First-principles data

compound & space group & case & experiment & functional & remark & result \\
\hline
monoclinic CMn2 & C2/m & AFM ↑↑↓↓ & - & MGGAC & - & N(E) within ~0.4 eV of EF 0.514 states/eV per atom; maximum local spin moment 2.564 Bohr magnetons \\
tetragonal ScSnN2 & P4/mmm & - & - & DFT-PBEsol & - & lowest optical phonon frequency at Γ (imaginary shown as negative) 153.3 1/cm \\
triclinic C8H5ClN4 & P-1 & +1% biaxial strain in (001), no Poisson relaxation & - & DFT-r2SCAN & doubtful: a control may not isolate what it is meant to, or may not be quite as described & calculated E_gap 2.99 eV \\
TiSn2NbSe8 & P3m1 & -1% biaxial strain in the (0001) plane & - & rVV10 & - & calculated E_gap 0.00 eV \\
monoclinic W4BC & P2/c & +1.5% isotropic strain within the (100) plane & - & CHGNet 0.3.0 (machine-learned potential) & - & total energy per atom referenced to zero strain 2.978 meV/atom; mean in-plane normal stress in the tension-positive convention 2.483 GPa \\
wurtzite-stannite Cu2CdGeS4 & Pmn21 & -0.8% uniaxial strain along [001] & unstrained Cu2CdGeS4 (Pmn21): volume = 19.85 Å³/atom (diffraction) & DFT-PBEsol & - & cell volume per atom 19.3 Å^3/atom \\
rhombohedral ZnGeO3 (zinc metagermanate) & R-3c & - & - & DFT-r2SCAN & - & formation energy per atom -1.72 eV/atom \\
rhombohedral CrGaB2O6 & R-3 & +2.25% [0001] uniaxial strain & - & PET-OMat-S (machine-learned potential) & - & cell volume per atom 9.1 Å^3/atom \\
Cs3AuGe4 & Pmmn & - & volume = 35.69 Å³/atom (diffraction) & DFT-PBEsol & - & cell volume per atom 35.1 Å^3/atom \\
tetragonal CaPdSn6 & P4/mmm & - & - & DFT-r2SCAN & - & reflectance (589 nm) 67.60 %; n at 589 nm 2.845; k (589 nm) 4.510; n at 193 nm 0.546; k (193 nm) 2.023 \\
4H-zinc monosulfide & P6_3mc & under +1.8% shear between [0001] and [1-100] & unstrained ZnS (4H, P63mc): band gap = 3.85 eV & DFT-HSE06 & - & calculated E_gap 3.31 eV \\
monoclinic KGeVCl6 & C2 & AFM ↑↓↑↓ & - & DFT-PBEsol & - & magnetic moment 0.00 μB/atom \\